Computed values

r²SCAN gives Cd5 S5 Se1 Zn1 (P2) an electron effective mass m* of 0.15 m_e.
LDA predicts that B4 In1 Sb5 (R3m) has a volume per atom of 20.4 Å3/atom.
HSE03 gives Al1 La2 O6 Sc1 (P4/mmm) (7.5 GPa) a theoretical E_g of 4.11 eV.
PBEsol+D3 gives B1 O4 Sb1 (P3121) a formation enthalpy of -1.62 eV atom⁻¹.
PBEsol predicts that Cu1 Li2 Na1 Se4 Zr1 (P-42m) has an electron effective mass m* of 0.85 m_e.
PBEsol predicts that Al1 As2 Ga3 N2 (Cmm2) (at the lattice parameters of Ga3AlN2P2) has a density of states N(E) averaged over approximately E_F ± 0.2 eV of 0.124 states/eV per atom.
HSE06@PBE predicts that Ge1 O8 Si2 Zr1 (Cmm2) has a theoretical smallest valence-to-conduction band gap at the same k-point of 4.433 eV.
r²SCAN gives La1 Mn1 Si1 (P4/nmm) (ferromagnetic (100) sheets with alternating magnetization) a total magnetic moment per atom of 0.00 μ_B/atom. In experiments on La1 Mn1 Si1 (PbFCl type, P4/nmm), the saturation moment per atom is 0.08 μB.
PBEsol predicts that Al2 As1 Sb1 (P3m1) has a v_t (polycrystal) of 2.826 km/s and a Debye temperature from elastic constants of 316.2 K.
r2SCAN+D3(BJ) gives Ga2 In1 N3 (I-4m2) (remark: doubtful) a static dielectric constant of 11.2.
PBEsol+D3 predicts that Al5 In1 P6 (P31m) (remark: doubtful) has an electron effective mass m* of 0.32 m_e.
PBEsol gives Hf2 O8 Sc1 Ta1 (I-4) (under biaxial strain of +3% in the (001) plane) (remark: doubtful) a minimum first-shell coordination distance d_min of Sc of 2.133 Å and a d_max from Sc to its first coordination shell of 2.133 Å.
PBE gives Hf2ZrTiO8 (C2/m) (-0.75% biaxial strain in the (001) plane) a d_max from Hf to its first coordination shell of 2.101 Å and a relative change in the (001) interplanar spacing of 0.909 %.
SevenNet-0+D3(BJ) (machine-learned potential) predicts that Br3 Cl3 Sc2 (R3) has a C44 of 3.42 GPa and a Poisson's ratio (Hill) of 0.245.
GFN1-xTB (tight binding) predicts that GaAlAs2 (P3m1) (+0.75% biaxial strain in the (0001) plane) has a total energy per atom referenced to zero strain of 1.059 meV per atom and a direction-averaged in-plane stress σ_ip (positive for tension) of 0.975 GPa.
PET-OMAD-S (machine-learned potential) predicts that Ag6PAs (P4/mmm) has a Voigt–Reuss–Hill shear modulus of 29.22 GPa, a Hill Young's modulus E_H of 80.55 GPa, a C11 of 143.6 GPa, a C12 of 93.49 GPa, a C13 of 93.45 GPa and a C33 of 143.5 GPa.
PBE predicts that O6 Pb2 Ta1 Y1 (Amm2) (uniaxial strain ∥ [010]: +1.5%) has a lowest zone-center optical phonon frequency (negative if imaginary) of 42.80 cm⁻¹.
r²SCAN gives mercury sulfide (I4/mmm) (remark: doubtful: it includes the strain energy of another functional's geometry) a relative energy vs. the Cmcm polymorph of -87.97 meV per atom.
PBEsol gives Al1 As1 B1 Sb1 (Pmm2) (uniaxial strain ∥ [010]: +0.5%) a volume per atom of 20.6 Å3/atom.
GLLB-SC predicts that Cd1 Te2 Zn1 (P3m1) (under biaxial strain of -1% in the (0001) plane) has an electron effective mass m* of 0.09 m_e.
SevenNet-0 (machine-learned potential) gives C2 Ge3 Si4 Ta1 (R3m) (remark: doubtful: it includes the strain energy of another functional's geometry) a formation enthalpy of 0.26 eV atom⁻¹.
PBEsol predicts that S8 Ti1 Zr3 (I-42m) has a formation enthalpy of -1.33 eV atom⁻¹.
PBE predicts that La2ScRuO6 (Fm-3m) has a density of states N(E) averaged over approximately E_F ± 0.2 eV of 0.323 states/eV per atom, a spin polarization near E_F of -74.27 % and a maximum local spin moment of 0.798 Bohr magnetons.
PBEsol predicts that InGaAsSb (Pmm2) (-2.4% biaxial strain in the (100) plane) has a unit-cell parameter a of 4.371 Å, a cell length b of 4.223 Å, a lattice constant c of 5.977 Å, a theoretical density of 5.738 g/cm3, an average nearest-neighbor distance of 2.561 Å and a minimum first-shell coordination distance d_min of In of 2.611 Å.
GW (G₀W₀@PBEsol) predicts that Al1 Ga1 O3 (R3m) (uniaxial strain ∥ [1-100]: -3%) has a theoretical smallest valence-to-conduction band gap at the same k-point of 4.024 eV. When Al1 Ga1 O3 (alloy, R-3c) is measured, the band gap is 6.45 eV (film, XPS energy-loss onset).
PBE gives Au1 Co1 Cu1 Fe1 (Pmm2) (under biaxial strain of -1.6% in the (001) plane) a unit-cell parameter a of 2.936 Å, a cell length b of 2.977 Å, a lattice constant c of 6.146 Å, a theoretical density of 11.60 g/cm3, an average nearest-neighbor distance of 2.517 Å and a minimum first-shell coordination distance d_min of Au of 2.697 Å.
GFN1-xTB (tight binding) predicts that B3 titanium carbide has a volume per atom of 12.0 Å3/atom. Experiment gives TiC (Fm-3m) a volume of 10.13 Å³/atom (diffraction).
PBEsol predicts that Co (Fm-3m) has a C12 of 195.9 GPa, a C44 of 166.6 GPa, a maximum local spin moment of 1.560 Bohr magnetons, a Poisson's ratio (Hill) of 0.292, an isotropic aggregate V_P of 6.481 km/s and a v_t (polycrystal) of 3.513 km/s. When it is measured, the C12 is 160 GPa (298 K), the C44 is 92 GPa (298 K) and the Poisson's ratio is 0.337 (β (fcc), 298 K). When Co (P63/mmc) is measured, the longitudinal speed of sound is 5.73 km/s (polycrystal). When Co (cubic close-packed (fcc), nanocrystalline, Fm-3m) is measured, the ordered moment is 1.8 μB (film, 21.6 nm, for Co, 300 K, SQUID magnetometry). When Co (fcc + hcp) is measured, the transverse speed of sound is 2.98 km/s (polycrystal, cast, mixed 33% fcc and 67% hcp).
PBE predicts that ScAgSe2 (R3m) has an electron effective mass m* of 0.68 m_e.
PET-OMat-S (machine-learned potential) predicts that Ge1 Sb3 Sc1 Te7 (P3m1) (remark: doubtful: it includes the strain energy of another functional's geometry) has a formation enthalpy of -0.34 eV atom⁻¹.
LDA predicts that trigonal tellurium (uniaxial strain ∥ [1-100]: -3%) (remark: without LO-TO splitting) has a highest phonon wavenumber at q = 0 (without LO–TO splitting) of 124 cm⁻¹. Experiment gives unstrained Te (trigonal, P3121) a highest zone-centre phonon of 140 cm⁻¹ (300 K, Raman scattering).
PBEsol predicts that Y2MnFeO6 (P-6m2) (remark: not the ground state) has a volume per atom of 12.2 Å3/atom.